Computed values

compound  space group  system  observed  method  result
Li4Ca3O5  R-3m, rhombohedral  -  -  BEEF-vdW  formation enthalpy -2.46 eV/atom
half-Heusler ZrIrAs  F-43m, cubic  -  -  r2SCAN+rVV10  V/N 19.0 Å³/atom
GaAs, doped with 10^17.4 cm⁻³ Zn, grown at 700 °C with anion share 0.38 and 10^−1 bar of hydrogen, annealed at 400 °C  -  -  -  HSE (33% exact exchange) defect and phase energies with PBEsol corrections in mass action  supersaturation of the dopant -0.873 eV
Pt2NiAl  I4/mmm, tetragonal  -  -  r²SCAN  formation enthalpy -0.69 eV/atom
KBaP7  P21/m  -  -  r2SCAN+rVV10  V/N 29.7 Å³/atom
Eu2Ir2Br  P-6m2  -  -  r²SCAN  formation enthalpy -1.11 eV/atom
La2YIr3Sn3(031) surface  Amm2, orthorhombic  -  -  GGA-PBE  specific surface energy 1.09 J m-2
SbO(AsO4)  P212121, orthorhombic  (010)-oriented surface  -  r2SCAN+rVV10  ionization potential (semilocal DFT) 9.79 eV; χ (semilocal DFT) 6.88 eV
UNi4In  F-43m, cubic  -  -  r²SCAN  V/N 14.3 Å³/atom
Mg5Cu3Sb5(0001) surface  P3m1, trigonal  -  -  r²SCAN  specific surface energy 0.59 J m-2
BiICl2  P21/m, monoclinic  -  -  r²SCAN  maximum eigenvalue of the hole effective-mass tensor 21.92 m_e; VB1–VB2 splitting at the VBM 0.04 eV; smallest vertical gap to the next band up among states near the conduction band edge 1.17 eV; minimum splitting between the top two valence bands near the VBM 0.01 eV
NaAs4O6Cl(112) surface  Cm, monoclinic  -  -  band alignment in G0W0 (on r2SCAN's bands)  E_vac − E_VBM at the G0W0 level 7.55 eV; one-shot GW electron affinity at the most stable facet 1.93 eV
BaZnF4 (barium zinc fluoride)  Cmc21, orthorhombic  -  volume = 14.72 Å³/atom (113 K, diffraction)  r²SCAN  V/N 14.8 Å³/atom
BaLa2ZnO5  I4/mcm  -  -  r²SCAN  net spin moment 0.00 μB per atom
TlCdCl3 (thallium cadmium chloride)  Cmcm, orthorhombic  gap: HSE06  -  the Bethe-Salpeter equation (on r2SCAN's bands)  Bethe-Salpeter binding energy E_b of the first singlet exciton 0.620 eV; E(first bright exciton) − E(S_1) 0.000 meV; splitting between the lowest singlet and the first non-dark singlet 0.000 meV; total oscillator strength density of the lowest-lying bright exciton 0.10 per nm³; oscillator strength of the first bright exciton along its strongest polarization direction 0.3 per nm³
CsCl-type YPd  -  point defect H_i  -  r²SCAN  binding energy of a single interstitial H atom 0.30 eV; effective volume of one added hydrogen atom 2.3 Å³; total magnetic moment of the cell with one extra H atom relative to the pristine cell 0.00 μ_B